bismuth indium sulfide (BiInS3) (R3c); PBE0@PBE; theoretical band gap: 2.41 eV; vs expt.: BiInS3 (Pnma): band gap 1.3 eV (film, 500 nm, optical absorption)
Ru-Ni compound Ru7Ni (Im-3m); PBEsol; electronic DOS in a window of about ±0.2 eV centered on the Fermi energy: 2.104 states/eV per atom
ordered TiSSe0.5Te0.5 (P3m1); r2SCAN; electronic DOS in a window of about ±0.4 eV centered on the Fermi energy: 0.517 states/eV per atom
bismuth selenide (Bi2Se3), ultrathin sheet; PBE+D4; valence band maximum below the vacuum level: 5.94 eV
L12 PdCu3 (Pm-3m); PBE; volume per atom: 12.9 Å3/atom; vs expt.: volume 12.56 Å³/atom (diffraction)
α-alane (AlH3), +2% [0001] uniaxial strain, lateral dimensions fixed; LDA; energy relative to the unstrained structure: 1.190 meV/atom; uniaxial stress σ (positive in tension): 2.409 GPa
tungsten niobium vanadium oxide (WNb2VO8) (Pm); PBEsol; total magnetic moment per atom: 0.14 μ_B/atom
Co1 Ge1 Ni1 Si1 (Pm); WC; electronic DOS in a window of about ±0.2 eV centered on the Fermi energy: 0.370 states/eV per atom
Fe4CoNi (Pm), +6.75% shear strain between [100] and [010]; rSCAN; total magnetic moment per atom: 2.22 μ_B/atom
barium tin oxide (Ba2SnO4) (I4/mmm); HSE06@PBE; theoretical smallest direct gap: 4.279 eV
Ru3Co4Ni (Amm2); PBEsol; density: 10.76 g/cm3; avg. NN distance r_NN: 2.488 Å; unit-cell parameter a: 4.065 Å; unit-cell parameter b: 5.124 Å; c-axis length: 8.855 Å; ⟨d⟩ from the Ru site to its 12 NNs: 2.545 Å
Cu3Au-type PtNi3; PBE; volume per atom: 12.2 Å3/atom